cubic C (carbon) (space group Fd-3m) (-1% uniaxial strain along [110]) was studied in PBE0@PBE, where its calculated direct band gap equals 7.430 eV. Experimentally, unstrained C (diamond, Fd-3m) has a smallest direct gap of 7.5 eV (approximate).
trigonal SSeZn2 (space group P3m1) (+1% biaxial strain in the (0001) plane) was studied in SevenNet-0 (machine-learned potential), where its mean atomic volume equals 22 Å^3/atom.
Within PET-OMat-S (machine-learned potential), tetragonal Co6NbTa (space group P4/mmm) (remark: without LO-TO splitting) is found to have a highest Γ-point phonon frequency of 246 1/cm.
Within DFT (PBE), wurtzite cadmium(II) selenide (space group P63mc) is found to have a bulk elastic modulus of 45 GPa. Measurements on it find a bulk modulus of 53 GPa (wurtzite).